Computed values

MgPb4Zn2Te7 in Imm2, orthorhombic by GGA-PBEsol → volume per atom 38.1 Å3/atom
SnTi3C2Se2 in P3m1, trigonal, at p = 6 GPa by N12 → volume per atom 13.9 Å3/atom
ordered CdS0.75Te0.25 in Cmmm, orthorhombic by GGA-PBEsol → volume per atom 21.6 Å3/atom
NbCo6Ti5 in Cmmm, orthorhombic by r²SCAN → volume per atom 13.5 Å3/atom
Fe3CoPtNi7 in Pmmm, orthorhombic, +1% biaxial strain parallel to (001) by MACE-MPA-0 (machine-learned potential) → volume per atom 11.8 Å3/atom
FeCoNi2 in I4/mmm, tetragonal, -1.2% biaxial strain parallel to (001) by r²SCAN → volume per atom 10.7 Å3/atom
orthorhombic La2CuO4, -1.5% biaxial strain parallel to (001) by SevenNet-l3i5 (machine-learned potential) → volume per atom 13.8 Å3/atom; vs measured: unstrained La2CuO4 (Cmce): volume = 13.63 Å³/atom (diffraction)
ordered Cd0.6Zn0.4Te0.8Se0.2 in Cm, monoclinic, at p = 6 GPa by HSE → volume per atom 28.1 Å3/atom
YNi2B2 in Fddd, orthorhombic, under uniaxial strain of -2% in the [001] direction by HSE → volume per atom 12.1 Å3/atom
NbZn2 in I4/mmm, tetragonal by r²SCAN → volume per atom 15.2 Å3/atom; vs measured: NbZn2 (P63/mmc): volume = 15.02 Å³/atom (diffraction)
Mg2DyIn3 in Cmmm, orthorhombic by MACE-MPA-0 (machine-learned potential) → volume per atom 24.1 Å3/atom
Ti4AlC2Se in P-6m2, hexagonal by OFR2 → volume per atom 13.5 Å3/atom
SrO2 in I4/mmm, tetragonal, under uniaxial strain of +1% in the [100] direction by HSE → volume per atom 14.0 Å3/atom; vs measured: unstrained SrO2 (I4/mmm): volume = 13.76 Å³/atom (diffraction)
CdAlF5 in Immm by TM → volume per atom 13.1 Å3/atom
C10H22Cl4Se2Sn in C2/c, monoclinic, at p = 1 GPa by r²SCAN+D3(BJ) → volume per atom 10.5 Å3/atom; vs measured: C10H22Cl4Se2Sn (C2/c) at ambient pressure: volume = 11.67 Å³/atom (120 K, diffraction)
BaSbAs2 in C2/m, monoclinic, at p = 1 GPa by r²SCAN → volume per atom 29.5 Å3/atom
Y2CuZn4Ga3 in P-4m2, tetragonal, -1% biaxial strain parallel to (100) by r²SCAN → volume per atom 17.3 Å3/atom
ordered In1.5Al1.5NAs2 in P3m1, trigonal by r²SCAN → volume per atom 21.0 Å3/atom
CdZnSSe in P63mc by WC → volume per atom 23.6 Å3/atom
1T-TiSe2, under uniaxial strain of +0.75% in the [11-20] direction by LDA → volume per atom 20.4 Å3/atom; vs measured: unstrained TiSe2 (P-3m1): volume = 21.60 Å³/atom (diffraction)
ordered ReS0.5Te0.75Se0.75 in Pm, monoclinic by rVV10 → volume per atom 22.3 Å3/atom
hcp Pd in P63/mmc by GGA-PBEsol → volume per atom 14.7 Å3/atom; vs measured: Pd (Fm-3m): volume = 14.71 Å³/atom (diffraction)
MnFePtNi in Pmmm, +1.5% biaxial strain in the (001) plane by GGA-PBEsol → volume per atom 12.4 Å3/atom
Ta2O5 in Pnma, orthorhombic by PET-OMat-S (machine-learned potential) → volume per atom 14.4 Å3/atom; vs measured: Ta2O5 (Pmmm): volume = 12.73 Å³/atom (diffraction)
C4H12F4O2Se2Sn2 in P-1, triclinic by r²SCAN+D3(BJ)-ATM → volume per atom 11.9 Å3/atom
SmScSi in I4/mmm, -2.4% biaxial strain in the (100) plane by SevenNet-l3i5 (machine-learned potential) → volume per atom 23.3 Å3/atom; vs measured: unstrained SmScSi (I4/mmm): volume = 23.48 Å³/atom (diffraction)
C6H3F3 in C2/c, monoclinic, at p = 6 GPa by SevenNet-l3i5+D3(BJ) (machine-learned potential) (remark: doubtful: it relaxed to a cell whose proportions differ from the given one's by over 8%) → volume per atom 8.2 Å3/atom; vs measured: C6H3F3 (C2/c) at ambient pressure: volume = 11.65 Å³/atom (233 K, diffraction)
Na2InFeO4 in P2/m, monoclinic by r²SCAN → volume per atom 11.5 Å3/atom
C2N2Se in Cmce, orthorhombic, at p = 8 GPa by SCAN+rVV10 → volume per atom 14.8 Å3/atom; vs measured: C2N2Se (Pbca) at ambient pressure: volume = 18.94 Å³/atom (200 K, diffraction)
FeCo2Pt5 in Imma, orthorhombic by r²SCAN → volume per atom 14.1 Å3/atom
Sn5STe4 in Imm2 by GGA-PBEsol → volume per atom 30.0 Å3/atom
double perovskite Ba2MgWO6 in Fm-3m by GGA-PBEsol → volume per atom 13.1 Å3/atom; vs measured: volume = 13.32 Å³/atom (diffraction)